DFT results

| crystal | space group | case | lab value | method | result |
|---|---|---|---|---|---|
| orthorhombic intermetallic MoRePt2 | Pmm2 | - | - | r2SCAN | magnetic moment 0.00 μB/atom |
| Na2TlInTe4 | I-4 | - | - | HSE06 | magnetic moment 0.00 μB/atom |
| orthorhombic Cd2Fe2O5 (cadmium iron oxide) | Ima2 | - | - | r²SCAN+rVV10 | heat of formation -1.49 eV atom⁻¹ |
| NaBaP | P63/mmc | element: Ba | - | a learned potential, harmonic, on a structure that the potential relaxed and DFT didn't | wavenumber of the lowest-lying q = 0 optical phonon computed with an ML potential (negative for an unstable mode) -34 cm⁻¹; MLIP highest zone-center phonon frequency without the non-analytical correction 266 cm⁻¹; minimum phonon frequency over cell-doubling q-points with a machine-learned interatomic potential (negative values denote imaginary frequencies) -43 cm⁻¹; most negative phonon frequency (MLIP, 0 if no imaginary modes) -43 cm⁻¹; MLIP maximum phonon frequency 304 cm⁻¹ |
| tetragonal Rb2PdI2Br4 | I4/mmm | - | - | HSE06 | theoretical min. direct gap 1.32 eV |
| PbBi2S4 | R-3m | - | PbBi2S4 (Pnma): volume 24.86 Å³/atom (diffraction) | r2SCAN | volume 27.1 A^3/atom |
| cubic MnCoRhGe (manganese cobalt rhodium germanide) | F-43m | transition: Curie | - | PBE force theorem | Weiss constant θ from force-theorem J_ij 906 K; spin-wave bandwidth (magnetic force theorem) 452 meV; spin-wave stiffness constant (magnetic force theorem) 628 meV Å² |
| CdGeO3 | C2/c | - | - | r2SCAN | theoretical min. direct gap 2.32 eV |
| tetragonal LaIrAl2As (lanthanum iridium aluminum arsenide) | I4mm | - | - | PBE | volume 20.4 A^3/atom |
| orthorhombic Na2PtSe2 (sodium platinum selenide) | Cmmm | - | - | r²SCAN+rVV10 | theoretical energy band gap 0.40 eV |
| MnP-type cobalt monoarsenide | - | - | density 8.28 g/cm³ (modderite) | r2SCAN | crystal density 8.41 g/cm^3; signed distance to the hull of all other phases (positive above) 17 meV/atom; cohesive energy per atom 3.99 eV atom⁻¹; total DOS at the Fermi energy 0.35 per eV per atom |
| orthorhombic Sr2MnGaO5 (strontium manganese gallium oxide) | Ima2 | - | volume 13.46 Å³/atom (diffraction) | r²SCAN+rVV10 | volume 13.2 A^3/atom |
| monoclinic titanium diphosphide (TiP2) | C2/m | - | TiP2 (phase not stated): density 4.272 g/cm³ (X-ray) | r2SCAN | crystal density 3.92 g/cm^3; signed distance to the hull of all other phases (positive above) 179 meV/atom; cohesive energy per atom 4.52 eV atom⁻¹; total DOS at the Fermi energy 0.48 per eV per atom |
| monoclinic MnPd2F6 (manganese palladium fluoride) | P2 | - | - | r²SCAN+U | heat of formation -1.91 eV atom⁻¹ |
| monoclinic Ag3CuS2 (silver copper sulfide) | C2/m | - | - | r²SCANh | heat of formation -0.19 eV atom⁻¹ |
| tetragonal EuBi2O4Cl | P4/mmm | - | - | r2SCAN | maximum local magnetic moment 6.00 Bohr magnetons; J_s 0.00 T; E(lowest non-FM order) − E(FM) -3 meV per magnetic atom |
| orthorhombic RbBe3O2N | Amm2 | - | - | r²SCAN+rVV10 | volume 14.8 A^3/atom |
| Cr2CoB2 | Immm | - | - | r2SCAN | heat of formation -0.27 eV atom⁻¹ |
| orthorhombic NaLiSc2O4 (sodium lithium scandium oxide) | Imma | - | - | r2SCAN | volume 10.9 A^3/atom |
| monoclinic La2LuYO6 (lanthanum lutetium yttrium oxide) | P21/c | - | - | PBE | volume 15.2 A^3/atom |
| rhombohedral thallium arsenic selenide (Tl3AsSe3) | R3m | spin-unpolarized | Tl3AsSe3 (R3m): density 7.83 g/cm³ | PBE | crystal density 6.98 g/cm^3; cohesive energy per atom 2.73 eV atom⁻¹ |
| Ta2Co5BeB2 | P4/mbm | - | - | PBE | magnetic moment 0.00 μB/atom |
| β-copper tetraiodomercurate | I-42m | - | Cu2HgI4 (I-42m): band gap 1.96 eV (film, optical measurement) | HSE06 | theoretical min. direct gap 1.80 eV |
| hexagonal ScCrC2 (scandium chromium carbide) | P63/mmc | - | - | r2SCAN | crystal density 4.83 g/cm^3; cohesive energy per atom 6.07 eV atom⁻¹; total DOS at the Fermi energy 0.37 per eV per atom |
| triclinic Sr2FeCrO6 (strontium iron chromium oxide) | P1 | - | - | r²SCAN+U | maximum local magnetic moment 3.84 Bohr magnetons; J_s 0.00 T; E(lowest non-FM order) − E(FM) -3 meV per magnetic atom |
| monoclinic Zn2Mn3Si5N10 | Cm | - | - | r2SCAN | maximum local magnetic moment 3.71 Bohr magnetons; J_s 0.00 T; E(lowest non-FM order) − E(FM) -279 meV per magnetic atom |
| trigonal Pb3Cd4Te2I10 | P-3m1 | - | - | r²SCAN+rVV10 | heat of formation -0.65 eV atom⁻¹ |
| SrCa2WO6 | P21 | - | - | r2SCAN | magnetic moment 0.00 μB/atom |
| YNiIn2 | Cmcm | - | - | r²SCAN+rVV10 | magnetic moment 0.00 μB/atom |
| monoclinic LiCrV2O4 (lithium chromium vanadium oxide) | C2/c | - | - | r²SCAN+U | volume 9.3 A^3/atom |
| Ba2TiGe2O8 | P4bm | - | - | r²SCAN+rVV10 | incompressibility 81 GPa |
| MgAlBO4 | Pnma | - | - | r2SCAN | heat of formation -3.03 eV atom⁻¹ |